Calculated properties

Q: What does DFT-r2SCAN give for K2TaO3(OH) (Cm)?
A: The computed E_gap is 2.83 eV.

Q: What does r2SCAN+rVV10 give for MnSbTe₂I (P3m1, no. 156)?
A: The computed E_gap is 0.88 eV.

Task: estimate the DFT-HSE06 result for HfInBr₃F₂ (Cm, no. 8).
Answer: computed E_gap 3.40 eV

Q: What does DFT-r2SCAN give for MnThNaH₆ (F4̄3m, no. 216)?
A: The computed E_gap is 1.68 eV.

Task: estimate the G0W0 with spin-orbit coupling result for TlHBr₂ (I4/mcm, no. 140).
Answer: computed E_gap 3.61 eV

Q: What does DFT-r2SCAN give for SnCa₂GeTe₄ (Cm, no. 8)?
A: The computed E_gap is 0.88 eV.

Task: estimate the DFT-HSE06 result for AlH₃ (R3̄c, no. 167).
Answer: computed E_gap 3.46 eV
Experimentally, it has an optical gap of 3.72 eV (powder, UV-vis diffuse reflectance absorption edge).

Task: estimate the DFT-HSE06 result for YF₃ (P3̄m1, no. 164).
Answer: computed E_gap 9.86 eV

Q: What does DFT-HSE06 give for Nb₄Ba₅O₁₅ (P3̄m1, no. 164)?
A: The computed E_gap is 4.15 eV.
Measurements on it find a band gap of 3.78 eV (powder, diffuse reflectance).

Q: What does DD-r2SCANH with spin-orbit coupling give for Mg2PbP2 (P-3m1)?
A: The computed E_gap is 0.86 eV.

Task: estimate the r2SCAN+rVV10 result for BiCs₃Cl₆ (Fm3̄m, no. 225).
Answer: computed E_gap 4.37 eV

Q: What does DFT-HSE06 give for VNb₃B₄O₁₆ (P4̄m2, no. 115)?
A: The computed E_gap is 2.48 eV.

Q: What does DFT-r2SCAN give for anti-K2NiF4-type K₄OBr₂?
A: The computed E_gap is 1.40 eV.

Q: What does DFT-HSE06 give for TaScO₂F₄ (Amm2, no. 38)?
A: The computed E_gap is 3.75 eV.

Q: What does DD-r2SCANH with spin-orbit coupling give for LuOI (P4/nmm, no. 129)?
A: The computed E_gap is 4.77 eV.

Q: What does DFT-r2SCAN give for TlGe3TeI5 (P3m1)?
A: The computed E_gap is 0.58 eV.